InGa2As3 [Cmc21] | revTPSS | theoretical Eg: 0.39 eV
HfWGeSiO8 [P-1, No. 2], with the lattice vectors of HfPbGeSiO8 | DFT-LDA | theoretical Eg: 0.00 eV
ScYAl2O6 [P-3m1] | GW (G0W0 from PBE) | theoretical Eg: 5.61 eV
CaMg2PBi [P3m1], +3.6% biaxial strain in the (11-20) plane | PBE0@PBE | theoretical Eg: 1.40 eV
cubic CsPbCl3 [Pm-3m] | GW (G0W0 from PBE) | theoretical Eg: 3.14 eV
AuBO2 [R-3m, No. 166] | DFT (PBE) | theoretical Eg: 0.00 eV
PbSnSTe [R3m, No. 160], -1.2% isotropic strain within the (0001) plane | WC | theoretical Eg: 0.00 eV
Ca2PbF6 [P-3m1], +1% biaxial strain in the (11-20) plane, other dimensions held | DFT (PBE) | theoretical Eg: 4.83 eV
BaCaTi2O6 [Imm2, No. 44], +1% isotropic strain within the (001) plane | DFT (PBEsol) | theoretical Eg: 2.23 eV
Sc5NiN6 [P-3m1, No. 164] | r2SCAN meta-GGA | theoretical Eg: 0.00 eV
InScAl2O6 [P21/c, No. 14], +1% (001) biaxial strain, out-of-plane dimension fixed | HSE06 hybrid DFT | theoretical Eg: 3.29 eV
HfW2Mo3N6 [P-3m1], +2.25% biaxial strain in the (11-20) plane | DFT (PBEsol) | theoretical Eg: 0.00 eV
BaHfGe2O7 [Imma] | DFT (PBE) | theoretical Eg: 2.19 eV
Y2ZnO4 [R3m, No. 160], -1.5% isotropic strain within the (11-20) plane | revPBE | theoretical Eg: 2.48 eV
Cr4ZnGeC2 [P-6m2, No. 187] | TPSS | theoretical Eg: 0.00 eV
rubidium aluminate (RbAlO2) [Fd-3m, No. 227] | HSE06@PBE | theoretical Eg: 5.10 eV
Pt2GeSi [P21/m], +1% biaxial strain in the (001) plane | DFT (PBEsol) | theoretical Eg: 0.00 eV
Hg2SeTe [R3m, No. 160], +2% axial strain along [0001] at fixed cross-section | DFT (PBE) | theoretical Eg: 0.00 eV
GeBi2Te4, sheet, +1.6% uniaxial strain in its plane, at right angles to a shortest lattice vector, other dimensions held | GLLB-SC | theoretical Eg: 1.59 eV
delta-gallium selenide [P63mc, No. 186], -2.4% isotropic strain within the (0001) plane | PBE+D4 | theoretical Eg: 1.24 eV [experiment: GaSe (P63mc): band gap = 2.3 eV (film, 3 layers, 77 K, scanning tunnelling spectroscopy)]
gold(I) bromide (AuBr) [P42/ncm, No. 138], [100] axis strained uniaxially by -2.25% | HSE06@PBE | theoretical Eg: 2.34 eV
MnFeCo3Ni3 [P-4m2, No. 115] | r2SCAN+rVV10 | theoretical Eg: 0.00 eV
Fe3In [Pm-3m, No. 221] | DFT (PBEsol) | theoretical Eg: 0.00 eV
BiSH [P4/nmm, No. 129] | HSE06 hybrid DFT | theoretical Eg: 0.90 eV